DFT results

1. In3GaAl2O9 (space group Cm): r2SCAN incompressibility 203 GPa
2. CoPdP (space group P4/nmm), (101)-oriented surface, without spin polarization: r2SCAN surface formation energy 1.51 J m-2
3. LuZr2Si2 (space group P4/mbm): r2SCAN mass per unit volume 7.07 g/cc, cohesion energy 5.83 eV per atom, Fermi-level density of states 0.78 per eV per atom
4. LaAu2Sn (space group R-3m), without spin polarization: r2SCAN volume 24.2 Å³ per atom
5. Na2Ba4W2O11 (space group Amm2): r2SCAN energy required to liberate one O2 molecule 8.76 eV per molecule, weight fraction released as O2 in the first step 9.8 %
6. Zr5As3 (space group P6_3/mcm): r2SCAN mass per unit volume 7.25 g/cc, energy above the convex hull of competing phases 82 meV/atom, cohesion energy 5.70 eV per atom, Fermi-level density of states 0.84 per eV per atom
7. TiMnB (space group P-62m): r2SCAN mass per unit volume 5.79 g/cc, energy above the convex hull of competing phases 46 meV/atom, cohesion energy 5.28 eV per atom, Fermi-level density of states 0.37 per eV per atom
8. KFeO2 (space group Ima2): r²SCAN+U E_f -1.78 eV per atom; vs experiment: KFeO2 (Pbca): formation enthalpy -691 kJ/mol (298 K, thermochemical tables)
9. Ag3NbO4 (space group P2/c): HSE06 calculated minimum direct band gap 2.22 eV
10. Cs3NbSe4 (space group I-43m): PBE mass per unit volume 3.91 g/cc, cohesion energy 3.59 eV per atom
11. LuMoO4Cl (space group P-1): r2SCAN E_f -2.70 eV per atom
12. ThSiTe (space group I4/mmm): r2SCAN E_f -1.01 eV per atom
13. CrIr (space group P6_3/mmc): r2SCAN magnetization M 0.00 μ_B/atom
14. manganous bromide (space group C2/m): r²SCAN+U mass per unit volume 4.29 g/cc, energy above the convex hull of competing phases 18 meV/atom; vs experiment: MnBr2 (CdI2 type, P-3m1): density 4.385 g/cm³ (298 K, pycnometry in toluene)
15. K2AuAlAs2 (space group P4_2/m): r2SCAN magnetization M 0.00 μ_B/atom
16. chromium(IV) oxide (space group C2/m): r²SCANh mass per unit volume 4.83 g/cc; vs experiment: CrO2 (P42/mnm): density 4.9 g/cm³
17. Ag3Au2In5Se10 (space group Cm): HSE06 calculated band gap 1.42 eV
18. TlAgHgTe2 (space group Cmc2_1): r²SCAN+rVV10 E_f -0.18 eV per atom
19. EuCoGe3 (space group I4mm): PBE mass per unit volume 7.70 g/cc, energy above the convex hull of competing phases -70 meV/atom, cohesion energy 4.14 eV per atom, Fermi-level density of states 0.60 per eV per atom
20. La3W2N7 (space group I4/mmm): PBE mass per unit volume 8.81 g/cc, energy above the convex hull of competing phases 2 meV/atom, cohesion energy 6.58 eV per atom, Fermi-level density of states 0.16 per eV per atom
21. AuTaN2 (space group R-3m): r²SCAN+rVV10 mass per unit volume 12.73 g/cc, energy above the convex hull of competing phases 249 meV/atom, cohesion energy 6.07 eV per atom
22. LiCaZr2F11 (space group C2/m): r2SCAN volume 14.3 Å³ per atom
23. Lu4Y2O9 (space group C2/m): r²SCAN+rVV10, under hydrostatic pressure bulk modulus from hydrostatic compression 169 GPa
24. LaAgAu (space group P-62m): r2SCAN mass per unit volume 10.17 g/cc, cohesion energy 4.04 eV per atom, Fermi-level density of states 0.671 per eV per atom